Simulation summary

According to HISS, the (010) face of copper germanium sulfide (Cu$_{2}$GeS$_{3}$) (space group Cmc2$_{1}$) (d$_{slab}$ = 9.6 Å) has a theoretical bandgap energy of 2.24 eV. In experiments on bulk Cu2GeS3 (Cc), the band gap is 1.59 eV (exciton photoluminescence). According to HSE06 hybrid DFT, a β-lead dioxide(110) slab (space group P4$_{2}$/mnm) (d$_{slab}$ = 3.5 Å) has a theoretical bandgap energy of 0.00 eV. In the lab, bulk PbO2 (β, P42/mnm) shows an optical gap of 1.7 eV. At the HSE06 hybrid DFT level, a (010) film of Li$_{2}$FrAs (roughly 14 angstroms thick, using the ordered phase's crystallographic axes) shows a theoretical bandgap energy of 1.19 eV. According to DFT (PBEsol), a (11-20) film of ordered Hf$_{0.75}$Ti$_{0.25}$P (around 7 angstroms thick, outermost phosphorus swapped out for antimony) has a theoretical bandgap energy of 0.00 eV. At the r2SCAN+D3(BJ) level, a BiGaPd$_{2}$Ti$_{2}$(110) slab (space group I$\bar{4}$2d) (d$_{slab}$ = 4.3 Å) (remark: doubtful: the gap is so narrow that the bands may be crossed or inverted) shows a theoretical bandgap energy of 0.08 eV. According to HSE06 hybrid DFT, the (010) surface of TlInF3 (space group C2/m) (8.7 Å film) has a theoretical bandgap energy of 3.16 eV. At the HSE06 hybrid DFT level, In$_{2}$AsBi (space group I$\bar{4}$2d) shows a theoretical bandgap energy of 0.00 eV. According to DFT (PBEsol), an A15 molybdenum(001) slab (d$_{slab}$ = 10.6 Å) has a theoretical bandgap energy of 0.00 eV. Experiment gives bulk Mo (Im-3m) a band gap of 0 eV (a metal, no gap). At the HSE06 hybrid DFT level, an ordered In$_{0.2}$Al$_{0.8}$N(100) slab (space group I$\bar{4}$) (d$_{slab}$ = 7.1 Å) shows a theoretical bandgap energy of 1.61 eV. In experiments on In0.2Al0.8N (alloy, P63mc), the band gap is 4.44 eV (film, in the basal plane, 300 K, spectroscopic ellipsometry). At the r2SCAN meta-GGA level, a ZnLaSi(11$\bar{2}$0) slab (space group P6$_{3}$/mmc) (d$_{slab}$ = 4.2 Å) shows a theoretical bandgap energy of 0.00 eV. At the DFT (PBEsol) level, a PtSrBaGe(11$\bar{2}$0) slab (space group R3m) (d$_{slab}$ = 8.8 Å) shows a theoretical bandgap energy of 0.00 eV. According to HSE06 hybrid DFT, an AgCeSi$_{2}$(001) slab (space group Cmcm) (d$_{slab}$ = 6.2 Å) has a theoretical bandgap energy of 0.00 eV. According to PBEsol+DMFT, RuCr$_{3}$VMn$_{3}$ (space group Pmmm) has a theoretical bandgap energy of 0.00 eV. According to r2SCAN meta-GGA, a Mg$_{2}$CaS$_{3}$(010) slab (space group Immm) (d$_{slab}$ = 5.4 Å) has a theoretical bandgap energy of 3.84 eV. According to DFT (PBEsol), an ordered LaP$_{0.2}$As$_{0.8}$(010) slab (space group Immm) (d$_{slab}$ = 12.2 Å) has a theoretical bandgap energy of 0.00 eV. According to DFT-LDA, WMo$_{2}$ReB$_{8}$ (space group Pm) has a theoretical bandgap energy of 0.00 eV. According to HISS, a Rh$_{2}$V$_{3}$(110) slab (space group I4/mmm) (d$_{slab}$ = 8.3 Å) has a theoretical bandgap energy of 0.00 eV. According to DFT-LDA, a WVGe$_{4}$(110) slab (space group C2/m) (d$_{slab}$ = 12.2 Å) has a theoretical bandgap energy of 0.00 eV. At the DFT (PBEsol) level, Sn2ZnO3 (space group Pmn21) shows a theoretical bandgap energy of 0.89 eV. According to HISS, a Pb$_{3}$S$_{2}$Te(010) slab (space group C2/c) (d$_{slab}$ = 19.5 Å) has a theoretical bandgap energy of 0.90 eV. At the LAK level, zinc-blende boron arsenide shows a theoretical bandgap energy of 1.71 eV. As measured, it has a band gap of 1.82 eV (zincblende). According to N12-SX, a GaBiO$_{3}$(001) slab (space group Pnma) (d$_{slab}$ = 10.8 Å) (remark: doubtful: the cells may differ in a second way, such as a distortion that only some of them made, so their differences needn't come from the stated change) has a theoretical bandgap energy of 3.74 eV. According to r2SCAN+rVV10, PtIr$_{8}$ (space group I4/mmm) has a theoretical bandgap energy of 0.00 eV. At the HSE12 level, the (110) surface of MgRuNiAl (space group F-43m) (12.6 Å film) shows a theoretical bandgap energy of 0.00 eV.